| crystal | space group | system | method | remark | result | measured |
|---|---|---|---|---|---|---|
| Ru$_3$Ge | P4/mmm | - | r²SCAN | - | cell volume per atom 13.6 Å³/atom | - |
| chalcopyrite CuGaTe2 | I-42d | - | derived from a search for surface states (r²SCAN) | may differ on a face or cut of like energy | semilocal E$_g$(surface)/E$_g$(bulk) 100 % | - |
| Ca$_2$Fe$_2$Ge$_2$N | C2/m | - | r²SCAN | - | highest magnetic moment on any atom 2.31 μB; saturation magnetic polarisation J$_s$ 0.00 T; abs(P(E$_F$)) 0.00 %; energetic preference for ferromagnetism over the lowest-lying alternative ordering -158 meV per magnetic atom | - |
| NaTiO(BO$_3$) | Pnma | - | HSE | - | computed band gap 3.57 eV | - |
| Cu$_2$GeTeS$_2$ | Imm2 | - | r²SCANh | - | computed smallest direct gap 1.15 eV; bandgap calculated with spin–orbit coupling (SOC) 0.94 eV; D$_{calc}$ 5.20 g/cc; ΔE vs. competing phases 11 meV per atom | - |
| barium metavanadate | C222 | - | HSE | without LO-TO splitting | highest optical phonon frequency at Γ 1038 cm^-1 | - |
| ordered Mg$_{0.25}$Hg$_{0.25}$Zn$_{0.5}$S | I$\bar{4}$2m | Al interstitial (Al$_\text{i}$) | r²SCAN, against HSE06's band edges | - | ionization energy of the deepest defect level, measured from the nearer band edge 0.91 eV | - |
| Sc6AsS5 | C2/m | - | r²SCAN | - | B$_0$ 103 GPa | - |
| Zr$_{10}$Ga$_3$Sb$_3$ | P$\bar{6}$2m | (10$\bar{1}$0) surface plane | learned potential, on a structure that it relaxed and DFT didn't | - | E$_{ads}$ of CO (MLIP energy and geometry, no DFT relaxation) -2.15 eV | - |
| TmAgS$_2$ | I4$_1$md | - | r²SCAN | - | cell volume per atom 21.3 Å³/atom | - |
| SnTe$_5$ | P2/m | - | r²SCAN | - | D$_{calc}$ 6.33 g/cc; ΔE vs. competing phases 54 meV per atom; crystal binding energy relative to isolated atoms 2.47 eV/atom; density of states at the Fermi energy 0.39 per eV per atom | - |
| shandite-type Co$_3$Sn$_2$S$_2$ | - | - | r²SCAN | - | computed band gap 0.00 eV | band gap 0 eV (a metal, no gap) |
| Sc2PtSi3 | Amm2 | - | r²SCAN | - | net magnetic moment μ 0.00 μ_B/atom | - |
| FeW$_7$(P$_2$O$_7$)$_8$ | P$\bar{1}$ | - | r²SCAN+U | - | D$_{calc}$ 4.35 g/cc; ΔE vs. competing phases 3 meV per atom | - |
| AgPd$_2$Se$_3$ | P$\bar{3}$m1 | - | r²SCAN+rVV10 | - | D$_{calc}$ 7.70 g/cc; ΔE vs. competing phases 5 meV per atom; crystal binding energy relative to isolated atoms 3.67 eV/atom; density of states at the Fermi energy 0.07 per eV per atom | - |
| Cu$_2$CdGeTeS$_3$ | Cm | substitutional Na impurity at the Cd site (Na$_\text{Cd}$) | a hydrogen-like model (on r²SCAN's band mass) | a hydrogen-like estimate | acceptor transition level relative to the valence band maximum 0.05 eV; ionization energy of the deepest defect level, measured from the nearer band edge 0.05 eV | - |
| BaHf(BO3)2 | R-3c | - | r²SCAN | - | ε$_{STH}$ − ε$_{VBM}$ 2.05 eV; E$_{ST}$(h⁺) 0.73 eV; energy level above the VBM of a hole self-trapped on O 2.05 eV | - |
| neodymium orthovanadate | I4$_1$/amd | - | r²SCAN | - | cell volume per atom 14.5 Å³/atom | volume 14.39 Å³/atom (diffraction) |
| Hg$_8$Cd$_{24}$AlTe$_{32}$ | Cm | spin polarisation off | r²SCAN+rVV10 | - | D$_{calc}$ 6.23 g/cc; crystal binding energy relative to isolated atoms 2.27 eV/atom; density of states at the Fermi energy 0.102 per eV per atom | - |
| witherite (barium carbonate) | Pnma | - | r²SCAN (on a learned potential's structures, which DFT didn't relax again where its forces were small, with any size correction from that potential's own relaxations) | - | copper interstitial migration energy along the most favorable pathway 0.585 eV | - |
| Sc3RhSi3 | Pnma | - | r²SCAN | the magnetic order is undecided | net magnetic moment μ 0.03 μ_B/atom | - |
| SrMo$_2$O$_4$(AsO$_4$)$_2$ | P2$_1$/c | - | r²SCAN | - | net magnetic moment μ 0.00 μ_B/atom | - |
| Sr8Pd23TaO32 | Imm2 | (110) surface | r²SCAN | - | surface formation energy 1.46 J/m2 | - |
| La$_4$Sb$_3$Te | I4/mmm | - | r²SCAN+rVV10 | - | formation energy -1.64 eV/atom | - |